| Crystal | Space group | System | expt. | Method | Electronic DOS in a window of about ±0.2 eV centered on the Fermi energy [states/eV per atom] | Average Fermi velocity [10⁵ m/s] | Isotropically averaged Drude plasma energy [eV] | ⟨ρλ⟩ (orientational average) [10⁻¹⁶ Ω m²] | ΔE vs. the undeformed cell [meV/atom] | ⟨σ∥⟩ (tension positive) [GPa] |
|---|---|---|---|---|---|---|---|---|---|---|
| rock-salt TaC | Fm-3m | +0.8% biaxial strain in the (110) plane | unstrained TaC (Fm-3m): plasma energy = 7.9 eV (fit to optical phase data) | PBEsol | 0.314 | 9.470 | 8.215 | 7.041 | 2.858 | 5.266 |